Simulation summary

With HSE06, we obtain for Al1 S7 V1 Y3 (P6_3) a calculated energy band gap of 2.43 eV.
With HSE06, we obtain for H5 K1 Na4 (C2/m) a calculated energy band gap of 4.50 eV.
With HSE06, we obtain for Mn2As2O7 (C2/m) a calculated energy band gap of 3.47 eV.
With r2SCAN, we obtain for Cu2 Mo3 Se4 (P-1) a calculated energy band gap of 0.00 eV.
Calculations on titanium(IV) pyrophosphate (TiP2O7) (P2_1) with HSE06 yield a calculated energy band gap of 4.64 eV.
With r2SCAN, we obtain for Cu1 Pd1 Ti1 (Pnma) a calculated energy band gap of 0.00 eV.
With HSE06, we obtain for Ba1 Se1 Te1 (Amm2) a calculated energy band gap of 0.00 eV.
With HSE06, we obtain for C16H11F3N2O3 (P-1) a calculated energy band gap of 3.35 eV.
With HSE06, we obtain for H2 Nd2 S1 Se1 (P-3m1) (remark: 4f levels left out) a calculated energy band gap of 2.76 eV.
Calculations on Na2 Pd1 Te2 (Cmc2_1) with HSE06 yield a calculated energy band gap of 1.08 eV.
Experimentally, Pb2MoO5 (C2/m) has a band gap of 4.25 eV (single crystal, optical absorption edge). With HSE06, we obtain for dilead molybdate (Pb2MoO5) (C2/m) a calculated energy band gap of 3.78 eV.
With HSE06, we obtain for Fr2 H3 Li1 (Cmcm) a calculated energy band gap of 3.72 eV.